Computed values

According to TPSS, NbSbO5 (space group Cc) (-2.4% biaxial strain in the (001) plane) has a calculated smallest direct gap of 2.400 eV.
In experiments on SrHfO3 (Pnma), the band gap is 6.1 eV (film, spectroscopic ellipsometry). According to HSE06@PBE, cubic SrHfO3 (space group Pm-3m) (uniaxial strain ε = +1.6% along [110]) has a calculated smallest direct gap of 5.733 eV.
In the lab, SnO2 (P42/mnm) shows a band gap of 3.6 eV (0 K). At the HSE06@PBE level, SnO2 (space group P6222) shows a calculated smallest direct gap of 3.529 eV.
According to HSE06@PBE, MgZn5O6 (space group Cm) has a calculated smallest direct gap of 2.806 eV.
At the HSE06 level, Sn2ZrS5Se (space group P3m1) shows a calculated smallest direct gap of 1.885 eV.
Measurements on unstrained BaTiO3 (P4mm) find a smallest direct gap of 3.05 eV (298 K, optical absorption). At the PBEsol0 level, rhombohedral BaTiO3 (under +1.5% shear between [0001] and [11-20]) shows a calculated smallest direct gap of 5.159 eV.
According to LDA, ScIn3Al2N6 (space group P3m1) (+4.5% uniaxial strain along [0001]) has a calculated smallest direct gap of 0.532 eV.
When YNbO4 (monoclinic fergusonite, C2/c) is measured, the band gap is 4.56 eV (powder, 300 K, diffuse reflectance). At the revPBE level, YNbO4 (space group P-4m2) shows a calculated smallest direct gap of 2.151 eV.
At the HSE03 level, KNaZn2F6 (space group Fm-3m) (at 12 GPa) shows a calculated smallest direct gap of 5.725 eV.
At the PBE0 level, HfSnSSe3 (space group P3m1) (+2% biaxial strain in the (0001) plane) shows a calculated smallest direct gap of 2.566 eV.
At the PW91 level, Ba2SbTaO6 (space group Fm-3m) shows a calculated smallest direct gap of 2.037 eV.
Experimentally, MgGeN2 (Pna21) has a band gap of 4.28 eV (film, optical transmittance). At the PBE level, wurtzite-derived MgGeN2 (+0.75% isotropic strain within the (001) plane) shows a calculated smallest direct gap of 2.732 eV.
According to r2SCAN, SrCeO3 (space group P3m1) has a calculated smallest direct gap of 2.238 eV.
At the HSE06@PBE level, PbZnSSe (space group P3m1) shows a calculated smallest direct gap of 2.070 eV.
At the PBE0@PBE level, ordered Ge0.5Si0.5O2 (space group F-43m) shows a calculated smallest direct gap of 6.983 eV.
At the PBE0@PBE level, a freestanding sheet of BiInSTe2 shows a calculated smallest direct gap of 1.990 eV.